compound	space group	case	theory	remark	result	experiment
NaLaTi2O6	P4/mmm	-0.8% uniaxial strain along [110]	PET-OMAD-S+D3(BJ) (machine-learned potential)	-	energy difference ΔE with respect to the unstrained lattice 0.573 meV per atom; uniaxial stress (+ tensile, − compressive) -2.051 GPa	-
η-Fe<sub>5</sub>Si<sub>3</sub>	-	(0001)-plane biaxial strain: -1.2%	PET-OMat-S (machine-learned potential)	-	volume per atom 11.1 Å³ per atom	unstrained Fe5Si3 (P63/mcm): volume 11.58 Å³/atom (diffraction)
TiFe<sub>2</sub>BaO<sub>6</sub>	R-3c, no. 167	-	DFT-r2SCAN	-	magnetic moment per atom 0.00 μ_B/atom	-
Ni<sub>2</sub>SiO<sub>4</sub>	Fd-3m, no. 227	magnetic ordering: ferromagnetic	B3LYP	-	magnetic moment per atom 0.57 μ_B/atom	-
MgCdSn2O6	R3	-	SevenNet-l3i5 (machine-learned potential)	-	formation energy from the elements -1.75 eV per atom	-
In<sub>4</sub>P<sub>2</sub>AsSb	P-4m2, no. 115	biaxially strained by +1.5% in the (001) plane, cell otherwise fixed	PW91	-	energy difference ΔE with respect to the unstrained lattice 3.593 meV per atom; half-trace of the in-plane stress tensor (compression negative) 1.591 GPa	-
NbCo<sub>3</sub>Li<sub>2</sub>O<sub>8</sub>	R-3m, no. 166	-2% uniaxial deformation along [1-100]	DFT-PBE	doubtful	direction-averaged hole mass m<sub>h</sub> (harmonic mean) 2.587 mₑ	-
SnSi4C5	P3m1	-	GFN1-xTB (tight binding)	-	c<sub>13</sub> 81.97 GPa; c<sub>33</sub> 422.6 GPa; c<sub>44</sub> 92.20 GPa	-
L10 VIr	P4/mmm, no. 123	-	DFT-PBEsol	-	crystal density 14.99 g/cm³; nearest-neighbor distance averaged over all atoms 2.647 Å; unit-cell parameter a 2.722 Å; lattice parameter c 3.634 Å; V-site bond length averaged over the 12 nearest neighbours 2.672 Å	a = 2.748, c = 3.651 Å (diffraction)
PbSb<sub>2</sub>Te<sub>4</sub>	I-4m2, no. 119	-	PET-OMAD-S (machine-learned potential)	-	volume per atom 33.5 Å³ per atom	-
CoFeBaAs<sub>2</sub>	I-4m2, no. 119	(001)-plane biaxial strain: -1%	DFT-PBE	-	strain perpendicular to the (001) plane 1.046 %	-
NbTi<sub>4</sub>N<sub>5</sub>	R-3m, no. 166	-0.8% uniaxial deformation along [0001]	DFT-r2SCAN	-	volume per atom 9.7 Å³ per atom	-
SnGe<sub>3</sub>S<sub>2</sub>Se<sub>2</sub>	Pm, no. 6	+1.2% uniaxial deformation along [010]	rev-vdW-DF2	-	direction-averaged hole mass m<sub>h</sub> (harmonic mean) 0.476 mₑ; energy difference ΔE with respect to the unstrained lattice 0.540 meV per atom; uniaxial stress (+ tensile, − compressive) 0.647 GPa	-
InSc4N5	R-3m	-	PET-OMAD-S (machine-learned potential)	-	c<sub>44</sub> 110.1 GPa; Hill-averaged Poisson ratio 0.230; polycrystalline longitudinal sound velocity 8.350 km s⁻¹; transverse wave speed c<sub>T</sub> in a polycrystalline solid 4.942 km s⁻¹; Θ<sub>D</sub> (elastic) 723.6 K	-
In2TeSe	-	sheet	DFT-HSE06	-	theoretical band gap E<sub>g</sub> 1.93 eV	-
BaTiO3	Pm-3m	on the lattice of SrTiO3	PBEsol0	-	theoretical lowest direct bandgap 4.014 eV	unstrained BaTiO3 (Pm-3m): band gap 3.41 eV (thermal gap from high-temperature equilibrium conductivity (above 600 C), conductivity minimum vs PO2)
Ni<sub>4</sub>Co<sub>2</sub>FeMn	C2/m, no. 12	-3.6% uniaxial deformation along [001]	DFT-PBEsol	-	unit-cell parameter a 8.569 Å; b-axis length 4.911 Å; lattice parameter c 4.774 Å; crystal density 9.212 g/cm³; nearest-neighbor distance averaged over all atoms 2.387 Å; shortest center-to-vertex distance in the Mn coordination polyhedron 2.387 Å	-
In<sub>4</sub>P<sub>3</sub>As	Amm2, no. 38	-	HSE06@PBE	-	theoretical band gap E<sub>g</sub> 1.02 eV	-
NiV<sub>3</sub>C<sub>3</sub>	Cmcm, no. 63	-	DFT-PBE	-	volume per atom 8.7 Å³ per atom	-
AlBN2	P3m1	-	DFT-PBEsol	-	theoretical lowest direct bandgap 4.711 eV	-
K<sub>2</sub>TeO<sub>3</sub>	P-3, no. 147	(0001)-plane biaxial strain: -1.5%	DFT-PBEsol	-	strain perpendicular to the (0001) plane 0.823 %	-
Cd<sub>4</sub>Hg<sub>2</sub>Se<sub>5</sub>Te	P3m1, no. 156	-	SevenNet-l3i5 (machine-learned potential)	-	volume per atom 31.3 Å³ per atom	-
ReAsF	P-6m2, no. 187	1 GPa	rev-vdW-DF2	-	N(E) within ~0.2 eV of E<sub>F</sub> 0.708 states/eV per atom	-
Ga4TeSe3	P3m1	-2.4% uniaxial strain along [11-20]	PBE+rVV10L	-	direction-averaged hole mass m<sub>h</sub> (harmonic mean) 0.246 mₑ	-